Calculated properties

MgCdO2 in Pmmn was studied in TASK, where its electron effective mass m* equals 0.32 mₑ.

Within DFT-HSE06, pyrite-type cadmium peroxide is found to have a theoretical minimum direct band gap of 3.087 eV.

Within PBEsol+D3(BJ), CaAl2S4 (calcium thioaluminate) in R-3m ([1-100], [0001] shear strain component = +4.5%) is found to have a strain energy Es of 1.888 meV per atom and a shear stress τ of 0.627 GPa.

Within DFT-PBEsol, Ga3Al2P3Sb2 in Imm2 (under biaxial strain of -2% in the (001) plane) is found to have a cell volume per atom of 22.8 Å³/atom.

As measured, Sr2SiO4 (phase not stated) has a formation enthalpy of -2304.5 kJ/mol, or -3.4121 eV/atom (298 K). Within MACE-MPA-0 (machine-learned potential), Sr2SiO4 (strontium orthosilicate) in I4/mmm is found to have a formation energy of -2.95 eV per atom.

As measured, unstrained MnCo2Ge (Fm-3m) has an ordered moment of 3.25 μB (for Mn, XMCD). Within DFT-PBEsol, MnCo2Ge in Fm-3m (+0.8% uniaxial deformation along [111]) is found to have a density of states N(E) averaged over approximately EF ± 0.2 eV of 0.319 states/eV per atom, a mean Fermi velocity ⟨vF⟩ of 5.076 10⁵ m/s, a spin polarisation in the vicinity of the Fermi level of 97.24 %, a largest local spin magnetic moment μ_spin of 2.991 μ_B, a strain energy Es of 0.786 meV per atom and a uniaxial normal stress (compression negative) of 2.746 GPa.

Within PET-OMAD-S (machine-learned potential), MgZnC2N4 in R-3m (2/2 superlattice) is found to have a formation energy of -0.38 eV per atom.

CuZr3N4 in I4/mmm was studied in DFT-r2SCAN, where its formation energy equals -1.41 eV per atom.

Within optB88-vdW, CuAlTe2 (copper aluminum ditelluride) in I-42d is found to have a cell volume per atom of 28.8 Å³/atom.

Hg6S3SeTe2 in P3m1 was studied in DFT-r2SCAN, where its cell volume per atom equals 29.6 Å³/atom.

Within TPSSh, ScInN2 in P4/nmm is found to have a theoretical minimum direct band gap of 1.353 eV.

ZrTaGaC in P-3m1 was studied in DFT-r2SCAN, where its formation energy equals -0.72 eV per atom.

As measured, WSe2 (P63/mmc) has a volume of 20.15 Å³/atom (diffraction). Within DFT (LDA), 2H-WSe2 in P63/mmc is found to have a cell volume per atom of 19.5 Å³/atom.

GeC (germanium carbide) in P-6m2 ((0001)-plane biaxial strain: -3%, cell clamped out of plane) was studied in DFT-PBEsol, where its theoretical minimum direct band gap equals 2.013 eV.

Within DFT-r2SCAN, Lu2ScSn3O6 in C2/m is found to have a cell volume per atom of 16.0 Å³/atom.

K3SbSe3 in R3m (using the K3SbTe3 cell parameters) was studied in DFT-r2SCAN, where its mean nearest-neighbor separation equals 2.910 Å and its average distance from the Se site to the atoms in its nearest-neighbour shell equals 2.579 Å.